Calculated properties

Ni₃Pt₃Mo (0001) in P6₃/m, no. 176, 6.4 Å film by r2SCAN → computed band gap E_g 0.00 eV
Mg6CuZn in I4/mmm, (100) surface, 11.0 Å film by HISS → computed band gap E_g 0.00 eV
AgNa₄I₅ (112̄0) in R3̄m, no. 166, 6.7 Å film by HSE06 → computed band gap E_g 3.30 eV
Ni₂Pd₃La in P6/mmm, no. 191 by HSE06 → computed band gap E_g 0.00 eV
Ni₂SrSi (100) in Pmmn, no. 59, 4.0 Å film by HSE12s → computed band gap E_g 0.00 eV
SnAg₃Mg₄ in R3̄m, no. 166 by HSE06 → computed band gap E_g 0.00 eV
PdAu4Ag4 in I4/mmm, (001) surface, 6.0 Å film by HSEsol → computed band gap E_g 0.00 eV
ordered Pt₂Ge₀.₂Si₀.₈ (110) in C2/m, no. 12, 10.7 Å film by HSE06 → computed band gap E_g 0.00 eV
ScY₂LaO₆ (010) in Cm, no. 8, 5.6 Å film by HSE06 → computed band gap E_g 3.79 eV
NiPt₄Fe₄ in I4/mmm, no. 139 by HSE06 → computed band gap E_g 0.00 eV
TlAsTe2 in R3m, (11-20) surface, 10.4 Å film by HSE06 → computed band gap E_g 1.34 eV; vs measured: bulk TlAsTe2 (amorphous): optical gap 0.62 eV (300 K)
SnRh₂Y in P6₃/mmc, no. 194 by HSE06 → computed band gap E_g 0.00 eV
PtNiTa₅Ti in Pmm2, no. 25 by HSE12s → computed band gap E_g 0.00 eV
Tl₅ScS₄ in C2/m, no. 12, free-standing 2D crystal, 1 layer by LDA → computed band gap E_g 0.26 eV
Sc2ZrAl5 in I4/mmm, (100) surface, 10.2 Å film by r2SCAN+D3(BJ)-ATM+SOC → computed band gap E_g 0.00 eV
Co₂Mn₃Te₆ in R3̄, no. 148 by LDA → computed band gap E_g 0.00 eV
Hf3ZrS4Te4 in Pm, sheet, 2 layers by r2SCAN+D3(BJ) → computed band gap E_g 0.00 eV
In₃Ir (010) in Pnma, no. 62, 8.3 Å film by HSE06 → computed band gap E_g 0.00 eV; vs measured: bulk In3Ir (P42/mnm): band gap 0 eV (metallic, no gap)
GeAs2 in Pbam by PBEsol+D3(BJ) → computed band gap E_g 0.55 eV; vs measured: band gap 1.06 eV
Ba3SrN2FBr in Pm by B3PW91 → computed band gap E_g 2.56 eV
Pd₄Pt₅ (010) in Immm, no. 71, 4.1 Å film by r2SCAN → computed band gap E_g 0.00 eV
Ca3PdCu in P21/m, (010) surface, 8.3 Å film by HSE12s+SOC → computed band gap E_g 0.00 eV
Cd₂Ba₂Se₃SO₁₆ in P1, no. 1 by HSE06 → computed band gap E_g 5.16 eV
CuZr₄As (101) in P4/mcc, no. 124, 8.3 Å film by HSE06 → computed band gap E_g 0.00 eV
TiCo, (001) film, about 8 Å thick, with Ni for the outermost Co by r2SCAN → computed band gap E_g 0.00 eV
LiPoSeS in F222, no. 22 by PBEsol → computed band gap E_g 0.00 eV
Hf2Zr3C2N3 in I4/mmm, (110) surface, 9.2 Å film by HSE12s → computed band gap E_g 0.00 eV
Al5P2Sb3 in R3m, (11-20) surface, 6.2 Å film by LDA (remark: doubtful: the gap is so narrow that the bands may be crossed or inverted) → computed band gap E_g 0.13 eV
Pt₂SrSi (112̄0) in P6₂22, no. 180, 7.2 Å film by HSE12s → computed band gap E_g 0.00 eV
Sc2NiAl4Si2 in I4/mmm, (001) surface, 9.3 Å film by r2SCAN → computed band gap E_g 0.00 eV
FeV₁₁ (001) in Immm, no. 71, 18.6 Å film by HISS → computed band gap E_g 0.00 eV
SnAg₄Au in Amm2, no. 38 by HSE06 → computed band gap E_g 0.00 eV